PET-OMat-S (machine-learned potential) gives rhombohedral C5 Nb2 Si2 Ti1 (space group R3m) (fixed HfNb2Si2C5 cell) (remark: without LO-TO splitting) a highest zone-center phonon of 722 cm⁻¹. PBEsol gives orthorhombic PtSi (space group Pnma) (-1.5% biaxial strain in the (100) plane) (remark: without LO-TO splitting) a highest zone-center phonon of 411 cm⁻¹. r2SCAN gives rhombohedral As1 N6 Sb1 (space group R3) (remark: without LO-TO splitting) a highest zone-center phonon of 892 cm⁻¹. PBEsol predicts that tetragonal C1 N1 V1 Zr1 (space group P4/nmm) (remark: without LO-TO splitting) has a highest zone-center phonon of 719 cm⁻¹. HSE06 gives Ta7Cr (space group Cmmm) (remark: without LO-TO splitting) a highest zone-center phonon of 241 cm⁻¹. PET-OMat-S (machine-learned potential) gives tetragonal Cu6 Ga1 Hf1 (space group P4/mmm) (remark: without LO-TO splitting) a highest zone-center phonon of 207 cm⁻¹. HSE06 gives tetragonal Au1 Li1 Si2 Sr1 (space group I-4m2) (remark: without LO-TO splitting) a highest zone-center phonon of 400 cm⁻¹. HSE06+D3 predicts that monoclinic As1 Cl1 S1 (space group P21/m) (remark: without LO-TO splitting) has a highest zone-center phonon of 394 cm⁻¹. r2SCAN predicts that wurtzite zinc selenide (space group P63mc) ((10-10)-plane biaxial strain: -3%) (remark: without LO-TO splitting) has a highest zone-center phonon of 234 cm⁻¹. When unstrained ZnSe (zinc blende, F-43m) is measured, the highest zone-centre phonon is 205 cm⁻¹ (powder, 300 K, Raman scattering). r2SCAN predicts that hexagonal Ag1 Cs3 Te1 (space group P63/m) (uniaxial [0001] strain of -1.5%) (remark: without LO-TO splitting) has a highest zone-center phonon of 157 cm⁻¹. r2SCAN gives trigonal Cd1 Pb1 S1 Se1 (space group P3m1) (remark: without LO-TO splitting) a highest zone-center phonon of 279 cm⁻¹. EAM (force field) gives tetragonal ordered W0.125Mo0.875 (space group I4/mmm) (remark: without LO-TO splitting) a highest zone-center phonon of 278 cm⁻¹.